{"compound": "GaB2N2P", "space_group": "I-4m2, #119", "system": "ε_biax = +3.6% in the (001) plane", "method": "GGA-PBEsol", "elastic constant C13 [GPa]": 115.6, "elastic constant C33 [GPa]": 340.3, "elastic constant C44 [GPa]": 141.1, "E_strain [meV atom⁻¹]": 28.34, "average of the two in-plane principal stresses (tension taken as positive) [GPa]": 12.67, "ν_H": 0.194}
{"compound": "hcp La", "space_group": "P63/mmc", "method": "revTPSS", "electronic DOS in a window of about ±0.2 eV centered on the Fermi energy [states/eV per atom]": 1.860}
{"compound": "TiRuGe", "space_group": "P4/nmm", "method": "r²SCAN", "resistivity–mean free path product in the basal plane [10⁻¹⁶ Ω m²]": 20.18, "ρ_0 × λ (∥ c) [10⁻¹⁶ Ω m²]": 26.81, "ν_H": 0.323, "longitudinal sound velocity v_l (polycrystalline) [km s⁻¹]": 5.433, "transverse acoustic velocity v_T in polycrystalline form [km s⁻¹]": 2.780, "θ_D^el [K]": 367.1}
{"compound": "rutile SnO2", "space_group": "P4_2/mnm, #136", "system": "-1% strain applied along the [001] axis", "method": "PET-MAD-S 1.6 (machine-learned potential)", "remark": "without LO-TO splitting", "top zone-centre optical mode [cm^-1]": 761, "measured": "unstrained SnO2 (rutile, P42/mnm): highest zone-centre phonon 779.5 cm⁻¹ (powder, 80 K, Raman spectroscopy)"}